First-principles data

crystal & space group & system & method & remark & result & experiment \\
\hline
Mn$_{3}$Co$_{4}$Sn & P4/mmm & - & SevenNet-l3i5 (machine-learned potential) & - & V/N 13.0 A^3/atom & - \\
Fe$_{5}$Pb & P4/mmm & non-spin-polarized & PBEsol & doubtful & ΔE relative to the FM-initialized calculation 330.1 meV per Fe atom & - \\
Zn$_{3}$Pt$_{2}$Ga$_{4}$ & C2/m & - & PET-OMat-S (machine-learned potential) & without LO-TO splitting & highest phonon wavenumber at q = 0 (without LO–TO splitting) 218 1/cm & - \\
V3Te4 & C2/m & - & PBEsol & - & V/N 21.1 A^3/atom & volume 22.29 Å³/atom (diffraction) \\